Calculated properties

MACE-MPA-0 (machine-learned potential) gives GeSb₇ (R3m) a shear modulus (Hill average) of 10.33 GPa, a Young's modulus (Hill average) of 28.25 GPa, an elastic constant C11 of 70.29 GPa, an elastic constant C12 of 27.71 GPa, an elastic constant C13 of 24.95 GPa and an elastic constant C33 of 38.88 GPa.
PET-OMAD-S (machine-learned potential) predicts that Si₂TiZr (Pmm2) (remark: doubtful) has a shear modulus (Hill average) of 48.89 GPa, a Young's modulus (Hill average) of 129.7 GPa, a Poisson's ratio (Hill average) of 0.326, a longitudinal speed of sound in a polycrystal of 6.072 km/s, a transverse speed of sound in a polycrystal of 3.086 km/s and an elastic Debye temperature of 410.4 K.
PET-OMat-S (machine-learned potential) predicts that Al₂AsP (Pmn2₁) has a shear modulus (Hill average) of 42.71 GPa, a Young's modulus (Hill average) of 107.5 GPa, a Poisson's ratio (Hill average) of 0.258, a Vickers hardness (empirical estimate) of 6.450 GPa, a longitudinal speed of sound in a polycrystal of 6.611 km/s and a transverse speed of sound in a polycrystal of 3.775 km/s.
DFT-PBE predicts that cadmium sulfide (CdS) (Fm3̄m) (fixed MnS cell) has a shear modulus (Hill average) of 53.18 GPa, a Young's modulus (Hill average) of 143.3 GPa, an elastic constant C11 of 290.8 GPa, an elastic constant C12 of 88.83 GPa and an elastic constant C44 of 33.59 GPa. In experiments on unstrained CdS (P63mc), the Young's modulus is 42 GPa. In experiments on unstrained CdS (hexagonal, P63mc), the shear modulus is 15 GPa (polycrystal, 293 K).
DFT (LDA) gives cadmium selenide (CdSe) (P3₂21) a shear modulus (Hill average) of 9.79 GPa, a Young's modulus (Hill average) of 26.64 GPa, an elastic constant C11 of 49.50 GPa, an elastic constant C12 of 11.91 GPa and an elastic constant C13 of 23.14 GPa. In experiments on CdSe (P63mc), the shear modulus is 15.3 GPa and the Young's modulus is 50 GPa.
MACE-MPA-0 (machine-learned potential) gives AlC₂GaW₄ (P6̄m2) a shear modulus (Hill average) of 92.85 GPa, a Young's modulus (Hill average) of 243.7 GPa, an elastic constant C11 of 328.0 GPa, an elastic constant C12 of 153.5 GPa, an elastic constant C13 of 172.8 GPa and an elastic constant C33 of 296.3 GPa.
SevenNet-l3i5 (machine-learned potential) gives Cu₆PdSn (P4/mmm) a shear modulus (Hill average) of 35.22 GPa, a Young's modulus (Hill average) of 97.19 GPa, an elastic constant C11 of 179.3 GPa, an elastic constant C12 of 108.1 GPa, an elastic constant C13 of 122.2 GPa and an elastic constant C33 of 148.8 GPa.
EAM (force field) gives CuCo2Ni (R-3m) a shear modulus (Hill average) of 67.85 GPa, a Young's modulus (Hill average) of 178.4 GPa, an elastic constant C11 of 280.3 GPa, an elastic constant C12 of 116.2 GPa, an elastic constant C13 of 89.47 GPa and an elastic constant C33 of 295.6 GPa.
EAM (force field) gives CoNi₈Pt₃ (Pmmm) a shear modulus (Hill average) of 67.87 GPa and a Young's modulus (Hill average) of 183.7 GPa.
MACE-MPA-0 (machine-learned potential) gives TaNbS8 (P422) a shear modulus (Hill average) of 36.65 GPa, a Young's modulus (Hill average) of 89.82 GPa, an elastic constant C11 of 120.2 GPa, an elastic constant C12 of 36.09 GPa, an elastic constant C13 of 9.30 GPa and an elastic constant C33 of 140.7 GPa.
SevenNet-0 (machine-learned potential) gives Br₂N₂Sr₂Ti (I4/mmm) (remark: doubtful: it relaxed to a cell whose proportions differ from the given one's by over 8%) a shear modulus (Hill average) of 21.01 GPa, a Young's modulus (Hill average) of 50.49 GPa, an elastic constant C11 of 140.0 GPa, an elastic constant C12 of 55.16 GPa, an elastic constant C13 of 12.41 GPa and an elastic constant C33 of 7.10 GPa.
PET-OMAD-S (machine-learned potential) predicts that In5P4As (Cm) has a shear modulus (Hill average) of 30.32 GPa, a Young's modulus (Hill average) of 78.35 GPa, a Poisson's ratio (Hill average) of 0.292, a Vickers hardness (empirical estimate) of 4.579 GPa, a longitudinal speed of sound in a polycrystal of 4.568 km/s and a transverse speed of sound in a polycrystal of 2.476 km/s.
PET-OMat-S (machine-learned potential) predicts that Al₂CoCu (P6̄m2) has a shear modulus (Hill average) of 74.37 GPa, a Young's modulus (Hill average) of 187.3 GPa, an elastic constant C11 of 205.7 GPa, an elastic constant C12 of 87.55 GPa, an elastic constant C13 of 78.33 GPa and an elastic constant C33 of 274.0 GPa.
PET-OMAD-S (machine-learned potential) predicts that Ge₇Si (Pmn2₁) has a shear modulus (Hill average) of 43.39 GPa, a Young's modulus (Hill average) of 107.8 GPa, a Poisson's ratio (Hill average) of 0.243, a Vickers hardness (empirical estimate) of 6.552 GPa, a longitudinal speed of sound in a polycrystal of 5.062 km/s and a transverse speed of sound in a polycrystal of 2.951 km/s.
SevenNet-l3i5 (machine-learned potential) gives titanium orthosilicate (TiSiO₄) (F4̄3m) a shear modulus (Hill average) of 24.25 GPa, a Young's modulus (Hill average) of 67.55 GPa, an elastic constant C11 of 126.2 GPa, an elastic constant C12 of 94.51 GPa, an elastic constant C44 of 32.29 GPa and a Poisson's ratio (Hill average) of 0.393.
SevenNet-0+D3(BJ) (machine-learned potential) predicts that WMoSe2Te2 (P-6m2) has a shear modulus (Hill average) of 18.55 GPa, a Young's modulus (Hill average) of 50.67 GPa, an elastic constant C11 of 126.3 GPa, an elastic constant C12 of 78.41 GPa, an elastic constant C13 of 29.13 GPa and an elastic constant C33 of 79.26 GPa.
DFT-PBE gives Al₄N₃P (P4̄3m) (remark: doubtful) a shear modulus (Hill average) of 74.67 GPa, a Young's modulus (Hill average) of 191.9 GPa, an elastic constant C11 of 215.7 GPa, an elastic constant C12 of 115.6 GPa, an elastic constant C44 of 97.66 GPa and a Poisson's ratio (Hill average) of 0.285.
BLYP gives Cd₂SeTe (R3m) a shear modulus (Hill average) of 12.90 GPa, a Young's modulus (Hill average) of 34.50 GPa, an energy relative to the P3m1 structure of -4.25 meV/atom, a Poisson's ratio (Hill average) of 0.338, a longitudinal speed of sound in a polycrystal of 3.209 km/s and a transverse speed of sound in a polycrystal of 1.589 km/s.
DFT-PBE predicts that zinc-blende ZnS (F-43m) has a shear modulus (Hill average) of 32.70 GPa, a Young's modulus (Hill average) of 84.84 GPa, an elastic constant C11 of 96.82 GPa, an elastic constant C12 of 56.17 GPa and an elastic constant C44 of 44.98 GPa. Experiment gives it a shear modulus of 33 GPa (cubic, polycrystal, 293 K), a Young's modulus of 74.5 GPa (Cleartran grade), a C11 of 107.9 GPa (cubic, single crystal, 298 K), a C12 of 64.6 GPa (sphalerite, single crystal, 298 K) and a C44 of 46 GPa (cubic).
MACE-MPA-0 (machine-learned potential) gives Co₃NiRu₃ (R3m) a shear modulus (Hill average) of 130.4 GPa, a Young's modulus (Hill average) of 329.0 GPa, an elastic constant C11 of 456.7 GPa, an elastic constant C12 of 157.2 GPa, an elastic constant C13 of 113.8 GPa and an elastic constant C33 of 396.3 GPa.
MACE-MPA-0 (machine-learned potential) gives Ge4N4OS (Cm) a shear modulus (Hill average) of 45.24 GPa, a Young's modulus (Hill average) of 112.8 GPa, a Poisson's ratio (Hill average) of 0.246, a longitudinal speed of sound in a polycrystal of 5.515 km/s, a transverse speed of sound in a polycrystal of 3.198 km/s and an elastic Debye temperature of 430.2 K.
WC gives zinc-blende mercury telluride a shear modulus (Hill average) of 15.77 GPa, a Young's modulus (Hill average) of 42.69 GPa, an elastic constant C44 of 23.03 GPa, a transverse speed of sound in a polycrystal of 1.420 km/s and an elastic Debye temperature of 145.6 K. When HgTe (F-43m) is measured, the shear modulus is 14.7 GPa, the Young's modulus is 39.4 GPa (290 K, Hill average from single-crystal stiffnesses), the C44 is 20.4 GPa (single crystal, 290 K) and the Debye temperature is 141.5 K.
DFT-PBE predicts that Na2Te (P63/mmc) has a shear modulus (Hill average) of 5.66 GPa, a Young's modulus (Hill average) of 15.55 GPa, an elastic constant C11 of 35.14 GPa, an elastic constant C12 of 30.96 GPa and an elastic constant C13 of 10.70 GPa.
DFT-PBEsol gives AlCoMnNb (F4̄3m) a shear modulus (Hill average) of 117.8 GPa, a Young's modulus (Hill average) of 299.9 GPa, an elastic constant C11 of 379.5 GPa, an elastic constant C12 of 140.1 GPa and an elastic constant C44 of 116.5 GPa.
PET-OMat-S+D3(BJ) (machine-learned potential) predicts that In3As2Sb (P1) has a shear modulus (Hill average) of 21.97 GPa, a Young's modulus (Hill average) of 57.39 GPa, a Poisson's ratio (Hill average) of 0.306, a Vickers hardness (empirical estimate) of 3.318 GPa, a longitudinal speed of sound in a polycrystal of 3.760 km/s and a transverse speed of sound in a polycrystal of 1.988 km/s.
optB88-vdW gives Ba₂O₆PbZr (Fm3̄m) a shear modulus (Hill average) of 79.38 GPa, a Young's modulus (Hill average) of 198.6 GPa, an elastic constant C11 of 255.6 GPa, an elastic constant C12 of 71.26 GPa and an elastic constant C44 of 71.83 GPa.
DFT-PBE gives As₂In₅P₃ (I4̄m2) (remark: doubtful) a shear modulus (Hill average) of 27.54 GPa, a Young's modulus (Hill average) of 70.43 GPa, an elastic constant C11 of 96.01 GPa, an elastic constant C12 of 23.32 GPa, an elastic constant C13 of 40.46 GPa and an elastic constant C33 of 77.45 GPa.
PET-OMat-S (machine-learned potential) gives AlGa₂In₃N₆ (P3m1) a shear modulus (Hill average) of 71.75 GPa, a Young's modulus (Hill average) of 184.0 GPa, an elastic constant C11 of 238.2 GPa, an elastic constant C12 of 91.13 GPa, an elastic constant C13 of 81.57 GPa and an elastic constant C33 of 283.4 GPa.
SevenNet-0 (machine-learned potential) predicts that NbO₆Sr₂Ti (P4/mmm) has a shear modulus (Hill average) of 79.08 GPa, a Young's modulus (Hill average) of 204.6 GPa, an elastic constant C11 of 302.4 GPa, an elastic constant C12 of 97.52 GPa, an elastic constant C13 of 99.55 GPa and an elastic constant C33 of 287.8 GPa.
GFN1-xTB (tight binding) gives AlAsGa₂P₂ (P3m1) a shear modulus (Hill average) of 34.79 GPa, a Young's modulus (Hill average) of 88.67 GPa, an elastic constant C11 of 119.7 GPa, an elastic constant C12 of 44.48 GPa, an elastic constant C13 of 34.82 GPa and an elastic constant C33 of 122.4 GPa.
WC predicts that B1 yttrium nitride has a shear modulus (Hill average) of 132.3 GPa, a Young's modulus (Hill average) of 317.0 GPa, an elastic constant C11 of 359.0 GPa, an elastic constant C12 of 82.89 GPa and an elastic constant C44 of 128.6 GPa.
DFT-PBE gives GeO₇SiY₂ (Cm) a shear modulus (Hill average) of 52.18 GPa and a Young's modulus (Hill average) of 137.8 GPa.